Calculated properties

Calculations on platinum silicide [Pm-3m, No. 221] with DFT-PBEsol yield a ΔE_f of -0.29 eV per atom. Experimentally, PtSi (Pnma) has a formation enthalpy of -120 kJ/mol (298.15 K).

Calculations on Hf1 O6 Sr2 Ta1 [I4/m, No. 87] with SevenNet-0 (machine-learned potential) yield a ΔE_f of -3.13 eV per atom.

Calculations on Mo2 Nb2 S3 Se5 [P3m1, No. 156] with DFT-r2SCAN (remark: doubtful: it includes the strain energy of another functional's geometry) yield a ΔE_f of -0.91 eV per atom.

Calculations on N6 Sc5 Y1 [C2/m, No. 12] with PET-MAD-S 1.6+D3(BJ) (machine-learned potential) yield a ΔE_f of -2.24 eV per atom.